{"compound": "orthorhombic HfZr6C2N5", "space_group": "Imm2", "system": "N-site O (site 4 of 5), 1 in every 10 substituted", "method": "r²SCAN", "cell length a [Å]": 3.265, "unit-cell edge length b [Å]": 4.607, "c-axis length [Å]": 22.89, "average nearest-neighbor distance at the 6-coordinate dopant site [Å]": 2.387, "relative change in volume per atom [%]": 0.140}
{"compound": "BaIrRh2In4", "space_group": "R-3m", "method": "r²SCAN", "cell length a [Å]": 4.509, "c-axis length [Å]": 30.85, "crystal density [g/cm3]": 9.123, "average distance from each atom to its closest neighbor [Å]": 2.844, "minimum atomic pair distance r_min [Å]": 2.728}
{"compound": "tetragonal CaAu2Ge2", "space_group": "I4/mmm", "system": "Ge-site Sb, 1 in every 10 substituted", "method": "r²SCAN", "cell length a [Å]": 4.471, "c-axis length [Å]": 10.48, "average nearest-neighbor distance at the 5-coordinate dopant site [Å]": 2.833, "relative change in volume per atom [%]": 2.441}
{"compound": "orthorhombic Cs2IrOCl5", "space_group": "Cmcm", "method": "r²SCAN", "cell length a [Å]": 7.160, "unit-cell edge length b [Å]": 16.68, "c-axis length [Å]": 8.680}
{"compound": "trigonal Nb3MoAl2C2", "space_group": "P3m1", "system": "Nb-site Cr (site 1 of 3), 1 in every 12 substituted", "method": "r²SCAN", "cell length a [Å]": 3.080, "c-axis length [Å]": 13.65, "average nearest-neighbor distance at the 3-coordinate dopant site [Å]": 2.027, "relative change in volume per atom [%]": -1.456}
{"compound": "monoclinic Li2PbSnS2Se2", "space_group": "C2", "method": "HSE", "cell length a [Å]": 10.67, "unit-cell edge length b [Å]": 6.841, "c-axis length [Å]": 6.782}
{"compound": "CsCl-type cobalt monosilicide", "space_group": "Pm-3m", "method": "GGA-PBEsol", "cell length a [Å]": 2.754}
{"compound": "skutterudite iridium triarsenide", "system": "Ir-site Pd, 1 in every 8 substituted", "method": "r²SCAN", "cell length a [Å]": 8.539, "average nearest-neighbor distance at the 6-coordinate dopant site [Å]": 2.497, "relative change in volume per atom [%]": 0.866}
{"compound": "oP10-iron tetraboride", "method": "GGA-PBEsol", "cell length a [Å]": 4.470, "unit-cell edge length b [Å]": 5.265, "c-axis length [Å]": 2.990, "crystal density [g/cm3]": 4.676, "average distance from each atom to its closest neighbor [Å]": 1.759, "minimum atomic pair distance r_min [Å]": 1.701, "experiment": "a = 4.579, b = 5.298, c = 2.999 Å (diffraction, on the paper's own axes)"}
{"compound": "NiCo2Ge2", "space_group": "Pmma", "method": "r²SCAN", "cell length a [Å]": 4.916, "unit-cell edge length b [Å]": 3.777, "c-axis length [Å]": 6.588}
{"compound": "antifluorite magnesium silicide", "system": "Mg-site Ca, 1 in every 16 substituted", "method": "r²SCAN", "cell length a [Å]": 6.385, "average nearest-neighbor distance at the 4-coordinate dopant site [Å]": 2.833, "relative change in volume per atom [%]": 2.731}
{"compound": "tetragonal Sc4ZrCu", "space_group": "P4/mmm", "system": "Cu-site Ni, 1 in every 4 substituted", "method": "r²SCAN", "cell length a [Å]": 3.192, "c-axis length [Å]": 12.98, "average nearest-neighbor distance at the 8-coordinate dopant site [Å]": 2.744, "relative change in volume per atom [%]": -0.388}